First-principles data

CrP2 (P63/mmc) by PET-OMat-S (machine-learned potential) -> lowest zone-centre optic mode frequency (negative when imaginary) 119.1 1/cm
Al3As8B2Ga3 (R3m) by HISS+SOC -> computed direct gap E_g,dir 0.978 eV
BBaF2GaO3 (P63/m), in the BaAlBO3F2 lattice by r²SCAN -> mean distance to the closest neighbouring atom 1.761 angstrom, ⟨d_NN⟩ (Ga site, 5-fold coordination) 1.892 angstrom
Sr2FeO2F2 (I4/mmm), -1.2% uniaxial strain along [110] by PET-OMat-S (machine-learned potential) -> lowest zone-centre optic mode frequency (negative when imaginary) 114.3 1/cm
AlLa3 (I4/mmm) by PET-OMAD-S (machine-learned potential) -> cell volume per atom 28.8 Å^3/atom
Ti4N (Cmmm) by PBEsol -> electronic DOS in a window of about ±0.2 eV centered on the Fermi energy 0.713 states/eV per atom, polarization-averaged intraband plasma energy 2.749 eV, directionally averaged resistivity–mean free path product 17.30 10⁻¹⁶ Ω m²
VO2 (P63mc) by rVV10 -> cell volume per atom 11.0 Å^3/atom [measured: VO2 (P21/c): volume 9.84 Å³/atom (diffraction)]
Ga7Zr (Fm-3m) by PET-MAD-S 1.6 (machine-learned potential) -> lowest zone-centre optic mode frequency (negative when imaginary) 46.37 1/cm
Ag2BeSe2SnTe2 (C2) by HSE06 -> computed bandgap 1.26 eV
VMnGa (I4mm) by r²SCAN (remark: without LO-TO splitting) -> ω_max(Γ) 359 1/cm
zinc-blende GeSi by HSE06 -> computed bandgap 1.09 eV [measured: Si0.5Ge0.5 (alloy, amorphous): optical gap 1.43 eV (film, hydrogenated a-Si,Ge:H, about 50 at.% Ge, magnetron sputtered, Tauc plot)]
Ag4GeSiTe6 (Cm) by MACE-MPA-0 (machine-learned potential) -> enthalpy of formation -0.10 eV atom⁻¹
C4HfTa3 (Cmmm) by HISS -> cell volume per atom 11.2 Å^3/atom
BiCs2K2PZn (R3m) by SevenNet-0 (machine-learned potential) -> v_t (polycrystal) 1.258 km s⁻¹, Debye temperature (elastic) 115.9 K
Cd2Be2S3Se (R3m), -1.5% uniaxial strain along [1-100] by LDA -> computed direct gap E_g,dir 1.384 eV
CuLuOS (Cmme) by PBEsol -> cell volume per atom 15.1 Å^3/atom
AsBa4BrSe2 (P2/m), in the Ba4AsSe2Cl lattice by HSE06 -> computed direct gap E_g,dir 1.085 eV
Ta2W4Mo (R-3m) by BEEF-vdW -> cell volume per atom 16.7 Å^3/atom
Hf2SiGe (Amm2), on the lattice of Ti2SiGe by HSE06 -> computed bandgap 0.00 eV
AsBO3Sr3 (P63/mmc) by r2SCAN+D4 (remark: doubtful: it includes the strain energy of another functional's geometry) -> enthalpy of formation -2.63 eV atom⁻¹
Ge4Si3 (R-3m) by r²SCAN -> crystal density 4.128 g/cc, mean distance to the closest neighbouring atom 2.391 angstrom, unit-cell parameter a 3.936 angstrom, cell length c 67.41 angstrom, ⟨d_NN⟩ (Si site, 4-fold coordination) 2.397 angstrom
AlCuZr (Imma) by HSE06 -> net spin moment 0.38 Bohr magnetons per atom
HHf3Sn (Pm-3m) by PBEsol (remark: without LO-TO splitting) -> ω_max(Γ) 886 1/cm
Ba4LuO10Y3 (Cm) by PBEsol -> cell volume per atom 17.9 Å^3/atom
Sc3Zr (Pm-3m) by LDA -> electronic DOS in a window of about ±0.2 eV centered on the Fermi energy 1.379 states/eV per atom
B2LaNRh2 (I4/mmm) by r²SCAN -> lowest zone-centre optic mode frequency (negative when imaginary) 113.5 1/cm
Hf2PtV3 (R-3m), +1.5% [0001] uniaxial strain, lateral dimensions fixed by HSE06 -> computed bandgap 0.00 eV
SSe3TiW (P3m1) by rVV10 -> elastic stiffness constant C33 50.69 GPa, elastic stiffness constant C44 15.96 GPa, Poisson's ratio ν_H in the Hill approximation 0.235
Al4As5B (R3m) by PET-MAD-S 1.6 (machine-learned potential) (remark: without LO-TO splitting) -> ω_max(Γ) 618 1/cm
bismuth chromite (R-3c) by WC (remark: not the ground state) -> enthalpy of formation -1.64 eV atom⁻¹
Cs3LiMoO8W (P3m1) by PBEsol -> lowest zone-centre optic mode frequency (negative when imaginary) 26.45 1/cm, average high-frequency dielectric constant 2.879, long-wavelength index of refraction (isotropic average) 1.697, birefringence (n_e − n_o) 0.020
CS14 (R-3m), pressure: 1.5 GPa by LDA -> computed direct gap E_g,dir 2.072 eV